Computed values

Compound, Space group, Functional, Remark, ΔEf [eV/atom], measured
Pb4Sn4S2TeSe5, Pm, PET-MAD-S 1.6 (machine-learned potential), -, -0.5, -
Ge4S5Sn2Te, Pm, DFT (r2SCAN), doubtful: it includes the strain energy of another functional's geometry, -0.2, -
CuNpRbS3, Cmcm, DFT (PBEsol), -, -1.1, -
AgAl8AuNi2Sr4, Cm, hybrid DFT (HSE06), doubtful: it includes the strain energy of another functional's geometry, -0.4, -
O2Ru, C2/m, r2SCAN+rVV10, -, -1.1, "O2Ru (P42/mnm): formation enthalpy = -1.054 eV/atom (298 K, Kubaschewski thermochemical tables)"
RbNaCdO2, C2/c, SevenNet-0 (machine-learned potential), -, -1.2, -
Fe3Co2, I4/mmm, BEEF-vdW, doubtful: it includes the strain energy of another functional's geometry, -0.1, -
Ni4Rh, I4/mmm, r2SCAN+rVV10, doubtful: it includes the strain energy of another functional's geometry, 0.0, -
ZrGe3, Cmcm, hybrid DFT (HSE06), doubtful: it includes the strain energy of another functional's geometry, -0.4, -
FePd6Zn5, C2/m, hybrid DFT (HSE06), doubtful: it includes the strain energy of another functional's geometry, -0.7, -
N7NbTi4Zr2, Immm, vdW-DF-C09, doubtful: it includes the strain energy of another functional's geometry, -2.1, -
CdCl8HgK2Pd, Cm, hybrid DFT (HSE06), -, -1.2, -